Compound	Symmetry	Functional	Remark	Result	observed
InxAl1−xP (x = 0.875)/In0.9375Ga0.0625As0.1875P0.8125, (001) orientation, at the in-plane lattice constant of InP	-	HSE06+SOC	-	electron barrier from the first layer into the second layer -0.254 eV; hole barrier from the first layer into the second layer -0.127 eV; calculated Eg(first layer) 1.57 eV; calculated Eg(second layer) 1.19 eV	-
AlInAs2(100) [zincblende (110)] covered by VB2(10-11)	-	r2SCAN+rVV10	this method failed a lab check: work of separation	separation work 1.53 J/m²	-
Au(100)/MgAl2O4(100) contact, lattice match 3	-	r2SCAN+rVV10 with HSE06 band edges	this method failed a lab check: a barrier's change between two metals on one substrate	electron injection barrier 3.38 eV; hole injection barrier 3.89 eV	-
SrTiO3(110) covered by CsHgF3(110)	-	r2SCAN+rVV10	-	separation work 1.23 J/m²; shortest nearest-neighbour distance across the interface 1.96 angstrom; interface dipole potential step ΔV -0.116 eV	-
cubic C(110) covered by InAs(110)	-	r2SCAN+rVV10	-	shortest nearest-neighbour distance across the interface 1.99 angstrom	-
Li2CN2(101) covered by BiOF(001)	-	r2SCAN+rVV10	-	separation work 0.501 J/m²; shortest nearest-neighbour distance across the interface 1.86 angstrom; interface dipole potential step ΔV 0.147 eV	-
Pm-3m MgPd(100) on I4/mcm BaTe2(112)	-	r2SCAN+rVV10	this method failed a lab check: work of separation	separation work 1.62 J/m²	-
GdTaO4(11-1) deposited on K2SnCl6(100)	-	r2SCAN+rVV10 with HSE06 band edges	4f levels left out	hole barrier from the film into the substrate 0.165 eV; electron barrier from the substrate into the film 2.07 eV	-
AlOCl on GeI2	-	HSE06 with r2SCAN's spin-orbit shift	-	calculated Eg(bottom layer) 2.66 eV; calculated Eg(top layer) 7.51 eV	-
Cu2HgGeS4(110) deposited on RbHoS2(10-11)	-	r2SCAN+rVV10 with HSE06 band edges	4f levels left out	hole barrier from the film into the substrate 0.738 eV; electron barrier from the substrate into the film -1.33 eV	-
GaP(110) deposited on Y2Si2O7(110)	-	r2SCAN+rVV10 with HSE06 band edges	-	hole barrier from the film into the substrate 3.02 eV; electron barrier from the substrate into the film -1.38 eV	-
SrZrO3	Pnma	r2SCAN	-	average volume per atom 13.9 A^3/atom	volume 13.79 Å³/atom (diffraction)
CdTe(110) covered by NbTe2(20-1)	-	r2SCAN+rVV10	-	shortest nearest-neighbour distance across the interface 3.53 angstrom; interface dipole potential step ΔV 0.223 eV	-
I4/mcm BaTe2(112) on R3m BaTiO3(11-20)	-	r2SCAN+rVV10 with HSE06 band edges	-	hole barrier from the film into the substrate 3.03 eV; electron barrier from the substrate into the film 0.441 eV	-
PaCl5(110) covered by LuMg(100)	-	r2SCAN+rVV10	this method failed a lab check: work of separation	separation work 1.64 J/m²	-
CoCr2O4(100) covered by Ir(100)	-	r2SCAN+rVV10	this method failed a lab check: work of separation	separation work 2.49 J/m²	-